Benchmark for mascagnite ((NH4)2SO4)

Formation energy. Calculations give -0.914 eV/atom with r2SCAN+rVV10. Measurements give -1180.1 kJ/mol, or -0.81539 eV/atom (formation enthalpy, 298 K).

Volume. Calculations give 8.05 Å³/atom with r2SCAN+rVV10. Measurements give 8.18 Å³/atom (diffraction).

Density. Calculations give 1.82 g/cm³ with r2SCAN+rVV10. In the lab it is 1.774 g/cm³ (single crystal, 293 K), 1.77 g/cm³ (288 to 298 K), 1.769 g/cm³ (mascagnite, listed as specific gravity) and 1.7716 g/cm³ (303 K).